Calculated properties

[DFT (PBEsol)] trigonal CsLiCdS2 (P3m1): volume = 25 Å³ per atom
[DFT (PBEsol)] thortveitite-type Cd2V2O7: volume = 14 Å³ per atom [experiment: Cd2V2O7 (P-1): volume 12.79 Å³/atom (296 K, diffraction)]
[DFT (r2SCAN)] Ti3NbRu (R3m): volume = 16 Å³ per atom
[MEAM (force field)] orthorhombic TiNi5 (Cmmm), [001] axis strained uniaxially by -2%: volume = 12 Å³ per atom
[DFT (PBEsol)] cubic ScNi4Au (F-43m): volume = 13 Å³ per atom
[hybrid DFT (HSE06)] monoclinic Ba2CaTaS6 (C2/m): volume = 26 Å³ per atom
[hybrid DFT (HSE06)] tetragonal C3Si7 (I-4m2): volume = 15 Å³ per atom
[r2SCAN+D4] monoclinic Cs5F4I (C2/m): volume = 34 Å³ per atom